formula	symmetry	case	method	volume [Å³/atom]	lab value
monoclinic AgMg2InS4	Cm	-	DFT (r2SCAN)	23.6	-
Zn2PCl	Pna21	-	r2SCAN+rVV10	21.6	-
MoAlP	I4mm	-	DFT (r2SCAN)	13.8	-
Lu2IrPd	Fm-3m	-	DFT-PBEsol	18.7	-
orthorhombic dicesium zinc tetrachloride (Cs2ZnCl4)	Pnma	-	DFT (r2SCAN)	33.6	-
trigonal gallium(II) selenide (GaSe)	P-3m1	-	r2SCAN+D4	24.7	GaSe (P63/mmc): volume 24.13 Å³/atom (diffraction)
cubic rubidium tetrahydroborate (RbBH4)	F-43m	-	DFT (r2SCAN)	16.2	-
hexagonal CaTl2	P63/mmc	-	DFT (r2SCAN)	28.9	-
orthorhombic Cs2LaI3Br2	Cmcm	-	DFT (r2SCAN)	43.3	-
cubic LiIn	Pm-3m	-	DFT-PBEsol	18.6	LiIn (Fd-3m): volume 19.53 Å³/atom (diffraction)
orthorhombic LiSrSb	Pnma	-	optB86b-vdW	26.9	volume 27.29 Å³/atom (diffraction)
monoclinic KAlSe2	C2/c	non-spin-polarized	r2SCAN+rVV10	29.0	-